Calculations on an In substitutional on Sn in a sheet of SnBiSbTe4 (1 in 4) with revPBE (remark: doubtful) yield a work function of 4.73 eV. With DFT (PBE), we obtain for a (110) slab of ScTaFeCo [No. 99] (4.3 Å film) a work function of 3.86 eV. With r2SCAN meta-GGA, we obtain for the (11-20) surface of 1H-CaAlSi [P-6m2] (4.2 Å film) a work function of 3.86 eV. With DFT (PBE), we obtain for a (001) slab of Pd2GeSi [No. 11] (12.6 Å film) a work function of 4.47 eV. With DFT (PBEsol), we obtain for a (10-10) slab of NiCdSn2 [No. 164] (3.7 Å film) a work function of 4.37 eV. Calculations on a (010) slab of cementite-type Pd3P (7.4 Å film) with PW91 yield a work function of 4.75 eV. With DFT (PBEsol), we obtain for a (100) slab of IrCoGe2 [No. 4] (4.7 Å film) a work function of 4.64 eV. Calculations on a (001) slab of ε-Ti2N (7.5 Å film) with DFT (PBEsol) yield a work function of 3.21 eV. With DFT (PBE), we obtain for a (001) slab of FeCrSi2 [No. 4] (13.5 Å film) a work function of 4.44 eV. Calculations on a 2D slab of 1T-PtSe2 (3 layers) with r²SCAN+rVV10 yield a work function of 4.85 eV. Calculations on a (010) slab of NbW2Mo2 [No. 8] (6.8 Å film) with r2SCAN meta-GGA yield a work function of 4.74 eV. Calculations on a (001) slab of TiAl2 [No. 141] (17.9 Å film) with DFT (PBE) yield a work function of 4.26 eV. Calculations on a (010) slab of CoCuGeSi [No. 31] (5.6 Å film) with WC yield a work function of 4.83 eV. With r2SCAN meta-GGA, we obtain for the (110) surface of Heusler MnRh2Sn [Fm-3m] (8.8 Å film) a work function of 4.60 eV. With PBE+D3(BJ), we obtain for a (101) slab of CuO [No. 131] (10.1 Å film) a work function of 4.98 eV. In the lab, CuO (C2/c) shows a work function of 5.34 eV (photoemission). Calculations on the (110) surface of L10 NiFe [P4/mmm] (10.5 Å film) with DFT (PBEsol) yield a work function of 4.72 eV. With DFT (PBE), we obtain for a (100) slab of CrB-type SrSi [No. 63] (7.2 Å film) a work function of 3.34 eV. Calculations on a 2D slab of 2H graphite (C) (5 layers) with HSE06 hybrid DFT yield a work function of 4.36 eV. In the lab, C (graphene monolayer, P63/mmc) shows a work function of 4.63 eV (monolayer, ultraviolet photoelectron spectroscopy). With DFT-LDA, we obtain for a 2D slab of Zn3SiSe [No. 156] (2 layers) (remark: doubtful) a work function of 4.83 eV. Calculations on the (001) surface of TiTa2N3 [I4/mmm] (19.5 Å film) with DFT-LDA yield a work function of 3.32 eV. Calculations on a (001) slab of cubic SrSi2 (4.9 Å film) with revTPSS yield a work function of 3.31 eV. Calculations on a (10-10) film of Zr (about 11 Å thick, with Ta for the outermost Zr) with DFT (PBEsol) yield a work function of 4.14 eV. Calculations on a (010) slab of FeB4 [No. 58] (5.3 Å film) with WC yield a work function of 5.89 eV. With DFT (PBE), we obtain for the (100) surface of IrNiGe2 [Pmn21] (7.3 Å film) a work function of 4.65 eV. Calculations on a (110) slab of Mn2CoNi [No. 123] (6.1 Å film) with DFT (PBEsol) yield a work function of 4.73 eV. Calculations on a (100) slab of C49 HfSi2 [No. 63] (9.1 Å film) with rev-vdW-DF2 yield a work function of 4.76 eV. In experiments on HfSi2 (Cmcm), the work function is 4.51 eV (298 K). With DFT (PBEsol), we obtain for a (11-20) slab of RuIr [No. 166] (6.7 Å film) a work function of 4.57 eV. With DFT (PBE), we obtain for a (110) slab of Mo2Pt3Pd [No. 25] (9.0 Å film) a work function of 5.03 eV. With r2SCAN meta-GGA, we obtain for a (001) slab of Hf3Co2Ge3 [No. 63] (13.2 Å film) a work function of 4.57 eV. With r2SCAN meta-GGA, we obtain for a 2D slab of Mo3NbV2S12 a work function of 6.15 eV. Calculations on a (10-10) slab of TiPdGe [No. 189] (9.6 Å film) with DFT (PBEsol) yield a work function of 4.34 eV. With DFT (PBEsol), we obtain for a (010) slab of HfPtSi [No. 62] (5.8 Å film) a work function of 4.60 eV.